{"compound": "Y5NiTe4", "space_group": "I4/m", "system": "in the unit cell of Y5NiSe4", "method": "PBEsol", "c33 [GPa]": 305.6, "c44 [GPa]": 21.99, "Poisson's ratio from the Hill-averaged bulk and shear moduli": 0.335, "longitudinal acoustic velocity (polycrystalline average) [km/s]": 5.074, "polycrystalline shear wave velocity [km/s]": 2.526, "Debye temperature from elastic constants [K]": 297.6}
{"compound": "MgCdBe2S4", "space_group": "P3m1", "method": "HSE06", "c33 [GPa]": 174.8, "c44 [GPa]": 16.32, "Poisson's ratio from the Hill-averaged bulk and shear moduli": 0.338, "longitudinal acoustic velocity (polycrystalline average) [km/s]": 5.824, "polycrystalline shear wave velocity [km/s]": 2.878, "Debye temperature from elastic constants [K]": 361.3}
{"compound": "alpha-cristobalite silica", "experiment": "C33 42.4 GPa (Brillouin scattering), C44 67.2 GPa (single crystal, Brillouin scattering), Poisson's ratio -0.16 (α-cristobalite, average over directions), Debye temperature 475 K (α-cristobalite, calorimetric, low-temperature limit, approximate); SiO2 (amorphous): transverse speed of sound 3764 m/s (293 K); SiO2 (amorphous, fused quartz): longitudinal speed of sound 5.96 km/s (isotropic glass)", "method": "r2SCAN", "c33 [GPa]": 46.77, "c44 [GPa]": 75.32, "Poisson's ratio from the Hill-averaged bulk and shear moduli": -0.235, "longitudinal acoustic velocity (polycrystalline average) [km/s]": 5.551, "polycrystalline shear wave velocity [km/s]": 4.283, "Debye temperature from elastic constants [K]": 560.9}
{"compound": "Nb6ZnBi2", "space_group": "P-62m", "method": "r2SCAN", "c33 [GPa]": 196.8, "c44 [GPa]": 54.02, "Poisson's ratio from the Hill-averaged bulk and shear moduli": 0.350, "longitudinal acoustic velocity (polycrystalline average) [km/s]": 4.499, "polycrystalline shear wave velocity [km/s]": 2.162, "Debye temperature from elastic constants [K]": 268.5}
{"compound": "Y4Ni2ZnGa", "space_group": "R-3m", "method": "r2SCAN", "c33 [GPa]": 125.2, "c44 [GPa]": 33.90, "Poisson's ratio from the Hill-averaged bulk and shear moduli": 0.308, "longitudinal acoustic velocity (polycrystalline average) [km/s]": 4.540, "polycrystalline shear wave velocity [km/s]": 2.393, "Debye temperature from elastic constants [K]": 288.9}
{"compound": "Sc4PdAg3", "space_group": "P4/mmm", "method": "PBEsol", "c33 [GPa]": 123.2, "c44 [GPa]": 46.13, "Poisson's ratio from the Hill-averaged bulk and shear moduli": 0.346, "longitudinal acoustic velocity (polycrystalline average) [km/s]": 4.634, "polycrystalline shear wave velocity [km/s]": 2.246, "Debye temperature from elastic constants [K]": 282.3}
{"compound": "NiB4", "space_group": "R-3m", "method": "HSE06", "c33 [GPa]": 537.0, "c44 [GPa]": 228.9, "Poisson's ratio from the Hill-averaged bulk and shear moduli": 0.226, "longitudinal acoustic velocity (polycrystalline average) [km/s]": 10.30, "polycrystalline shear wave velocity [km/s]": 6.126, "Debye temperature from elastic constants [K]": 1046}
{"compound": "BaWPO6", "space_group": "P312", "method": "PBEsol", "c33 [GPa]": 127.6, "c44 [GPa]": 35.26, "Poisson's ratio from the Hill-averaged bulk and shear moduli": 0.322, "longitudinal acoustic velocity (polycrystalline average) [km/s]": 5.413, "polycrystalline shear wave velocity [km/s]": 2.774, "Debye temperature from elastic constants [K]": 387.2}
{"compound": "NbPt2Al3", "space_group": "P4/mmm", "method": "r2SCAN", "c33 [GPa]": 225.2, "c44 [GPa]": 95.29, "Poisson's ratio from the Hill-averaged bulk and shear moduli": 0.359, "longitudinal acoustic velocity (polycrystalline average) [km/s]": 5.020, "polycrystalline shear wave velocity [km/s]": 2.357, "Debye temperature from elastic constants [K]": 319.4}
{"compound": "Rh2ZnPtBi8", "space_group": "I4/mmm", "method": "PBEsol", "c33 [GPa]": 139.7, "c44 [GPa]": 16.15, "Poisson's ratio from the Hill-averaged bulk and shear moduli": 0.363, "longitudinal acoustic velocity (polycrystalline average) [km/s]": 3.206, "polycrystalline shear wave velocity [km/s]": 1.485, "Debye temperature from elastic constants [K]": 169.3}
{"compound": "chromium aluminum carbide MAX phase", "space_group": "P63/mmc", "experiment": "Poisson's ratio 0.2, longitudinal speed of sound 8 km/s (approximate, from two later studies), transverse speed of sound 4.45 km/s (polycrystal, ultrasonic speeds of sound), Debye temperature 673 K (211 MAX phase, calorimetric)", "method": "PBEsol", "c33 [GPa]": 386.1, "c44 [GPa]": 149.9, "Poisson's ratio from the Hill-averaged bulk and shear moduli": 0.208, "longitudinal acoustic velocity (polycrystalline average) [km/s]": 8.523, "polycrystalline shear wave velocity [km/s]": 5.176, "Debye temperature from elastic constants [K]": 770.8}
{"compound": "Ca4PSe2Cl", "space_group": "I4/mmm", "method": "HSE06", "c33 [GPa]": 73.09, "c44 [GPa]": 26.33, "Poisson's ratio from the Hill-averaged bulk and shear moduli": 0.220, "longitudinal acoustic velocity (polycrystalline average) [km/s]": 5.311, "polycrystalline shear wave velocity [km/s]": 3.183, "Debye temperature from elastic constants [K]": 355.0}
{"compound": "CsAuO", "space_group": "I4/mmm", "method": "PBEsol", "c33 [GPa]": 49.61, "c44 [GPa]": 5.46, "Poisson's ratio from the Hill-averaged bulk and shear moduli": 0.333, "longitudinal acoustic velocity (polycrystalline average) [km/s]": 2.316, "polycrystalline shear wave velocity [km/s]": 1.160, "Debye temperature from elastic constants [K]": 130.7}
{"compound": "La2Rh3Zn", "space_group": "R-3m", "method": "PBEsol", "c33 [GPa]": 224.4, "c44 [GPa]": 24.96, "Poisson's ratio from the Hill-averaged bulk and shear moduli": 0.361, "longitudinal acoustic velocity (polycrystalline average) [km/s]": 4.263, "polycrystalline shear wave velocity [km/s]": 1.988, "Debye temperature from elastic constants [K]": 252.9}
{"compound": "La2SiBr2", "space_group": "R-3m", "method": "optB88-vdW", "c33 [GPa]": 30.54, "c44 [GPa]": 10.76, "Poisson's ratio from the Hill-averaged bulk and shear moduli": 0.262}
{"compound": "LaHgGa2Al4", "space_group": "P4/mmm", "method": "PBEsol", "c33 [GPa]": 138.5, "c44 [GPa]": 56.92, "Poisson's ratio from the Hill-averaged bulk and shear moduli": 0.279, "longitudinal acoustic velocity (polycrystalline average) [km/s]": 4.602, "polycrystalline shear wave velocity [km/s]": 2.547, "Debye temperature from elastic constants [K]": 310.7}
{"compound": "Ir5GaAl4", "space_group": "P4/mmm", "method": "r2SCAN", "c33 [GPa]": 374.6, "c44 [GPa]": 125.2, "Poisson's ratio from the Hill-averaged bulk and shear moduli": 0.315, "longitudinal acoustic velocity (polycrystalline average) [km/s]": 5.284, "polycrystalline shear wave velocity [km/s]": 2.747, "Debye temperature from elastic constants [K]": 384.4}
{"compound": "Sc3SnP2", "space_group": "P63/mmc", "method": "r2SCAN", "c33 [GPa]": 158.9, "c44 [GPa]": 67.11, "Poisson's ratio from the Hill-averaged bulk and shear moduli": 0.230, "longitudinal acoustic velocity (polycrystalline average) [km/s]": 6.215, "polycrystalline shear wave velocity [km/s]": 3.680, "Debye temperature from elastic constants [K]": 441.2}
{"compound": "Ta3Nb3In2", "space_group": "I4mm", "method": "r2SCAN", "c33 [GPa]": 203.4, "c44 [GPa]": 81.61, "Poisson's ratio from the Hill-averaged bulk and shear moduli": 0.306, "longitudinal acoustic velocity (polycrystalline average) [km/s]": 4.668, "polycrystalline shear wave velocity [km/s]": 2.467, "Debye temperature from elastic constants [K]": 308.9}
{"compound": "BaLa4Y4", "space_group": "I4/mmm", "method": "r2SCAN", "c33 [GPa]": 37.08, "c44 [GPa]": 24.85, "Poisson's ratio from the Hill-averaged bulk and shear moduli": 0.261, "longitudinal acoustic velocity (polycrystalline average) [km/s]": 2.958, "polycrystalline shear wave velocity [km/s]": 1.683, "Debye temperature from elastic constants [K]": 167.0}
{"compound": "Lu4ZrAg5", "space_group": "P4/mmm", "method": "r2SCAN", "c33 [GPa]": 111.6, "c44 [GPa]": 39.11, "Poisson's ratio from the Hill-averaged bulk and shear moduli": 0.348, "longitudinal acoustic velocity (polycrystalline average) [km/s]": 3.508, "polycrystalline shear wave velocity [km/s]": 1.694, "Debye temperature from elastic constants [K]": 203.2}
{"compound": "ytterbium niobate", "space_group": "I41/amd", "method": "HSE06", "c33 [GPa]": 274.3, "c44 [GPa]": 13.74, "Poisson's ratio from the Hill-averaged bulk and shear moduli": 0.391, "longitudinal acoustic velocity (polycrystalline average) [km/s]": 5.416, "polycrystalline shear wave velocity [km/s]": 2.293, "Debye temperature from elastic constants [K]": 321.1}
{"compound": "Sc5Co4Sn", "space_group": "P4/mmm", "method": "LDA", "c33 [GPa]": 201.5, "c44 [GPa]": 46.79, "maximum site-projected spin moment [Bohr magnetons]": 0.000, "Poisson's ratio from the Hill-averaged bulk and shear moduli": 0.313, "longitudinal acoustic velocity (polycrystalline average) [km/s]": 5.548, "polycrystalline shear wave velocity [km/s]": 2.895}
{"compound": "La2ScInN", "space_group": "P4/mmm", "method": "r2SCAN", "c33 [GPa]": 133.0, "c44 [GPa]": 58.15, "Poisson's ratio from the Hill-averaged bulk and shear moduli": 0.259, "longitudinal acoustic velocity (polycrystalline average) [km/s]": 4.702, "polycrystalline shear wave velocity [km/s]": 2.680, "Debye temperature from elastic constants [K]": 306.4}
{"compound": "Lu2AsTe", "space_group": "P63/mmc", "method": "PBEsol", "c33 [GPa]": 136.4, "c44 [GPa]": 73.49, "Poisson's ratio from the Hill-averaged bulk and shear moduli": 0.237, "longitudinal acoustic velocity (polycrystalline average) [km/s]": 3.962, "polycrystalline shear wave velocity [km/s]": 2.325, "Debye temperature from elastic constants [K]": 265.3}
{"compound": "Ta6WPd", "space_group": "I4/mmm", "method": "r2SCAN", "c33 [GPa]": 279.7, "c44 [GPa]": 105.8, "Poisson's ratio from the Hill-averaged bulk and shear moduli": 0.332, "longitudinal acoustic velocity (polycrystalline average) [km/s]": 4.502, "polycrystalline shear wave velocity [km/s]": 2.260, "Debye temperature from elastic constants [K]": 291.8}
{"compound": "CoNi5Si3", "space_group": "I-4m2", "system": "in the unit cell of CoPt5Si3", "method": "PBEsol", "c33 [GPa]": 97.17, "c44 [GPa]": 42.84, "Poisson's ratio from the Hill-averaged bulk and shear moduli": 0.284, "longitudinal acoustic velocity (polycrystalline average) [km/s]": 4.464, "polycrystalline shear wave velocity [km/s]": 2.451, "Debye temperature from elastic constants [K]": 332.6}
{"compound": "MgCd2Sn2S5", "space_group": "R-3m", "method": "PBEsol", "c33 [GPa]": 109.7, "c44 [GPa]": 36.67, "Poisson's ratio from the Hill-averaged bulk and shear moduli": 0.309, "longitudinal acoustic velocity (polycrystalline average) [km/s]": 4.732, "polycrystalline shear wave velocity [km/s]": 2.487, "Debye temperature from elastic constants [K]": 300.8}
{"compound": "GeSi4", "space_group": "I41/amd", "experiment": "Si0.8Ge0.2 (alloy, Fd-3m): Poisson's ratio 0.235 (polycrystal, n-type, ball milled and hot pressed), nanoindentation hardness 13.7 GPa (polycrystal, n-type, ball milled, spark plasma sintered)", "method": "HSE06", "c33 [GPa]": 160.9, "c44 [GPa]": 79.20, "Poisson's ratio from the Hill-averaged bulk and shear moduli": 0.212, "Vickers hardness (empirical model) [GPa]": 10.05, "longitudinal acoustic velocity (polycrystalline average) [km/s]": 7.812, "polycrystalline shear wave velocity [km/s]": 4.724}
{"compound": "Ca2Zn2GeSn", "space_group": "P-6m2", "method": "PBEsol", "c33 [GPa]": 38.94, "c44 [GPa]": 40.14, "Poisson's ratio from the Hill-averaged bulk and shear moduli": 0.206, "longitudinal acoustic velocity (polycrystalline average) [km/s]": 4.320, "polycrystalline shear wave velocity [km/s]": 2.628, "Debye temperature from elastic constants [K]": 307.2}
{"compound": "Ti2Mo2C3N", "space_group": "R-3m", "method": "PBEsol", "c33 [GPa]": 562.7, "c44 [GPa]": 198.9, "Poisson's ratio from the Hill-averaged bulk and shear moduli": 0.245, "longitudinal acoustic velocity (polycrystalline average) [km/s]": 9.029, "polycrystalline shear wave velocity [km/s]": 5.245, "Debye temperature from elastic constants [K]": 807.8}
{"compound": "Ti4AlGeC2", "space_group": "P-6m2", "method": "PBEsol", "c33 [GPa]": 295.8, "c44 [GPa]": 125.7, "Poisson's ratio from the Hill-averaged bulk and shear moduli": 0.194, "longitudinal acoustic velocity (polycrystalline average) [km/s]": 8.014, "polycrystalline shear wave velocity [km/s]": 4.939, "Debye temperature from elastic constants [K]": 684.5}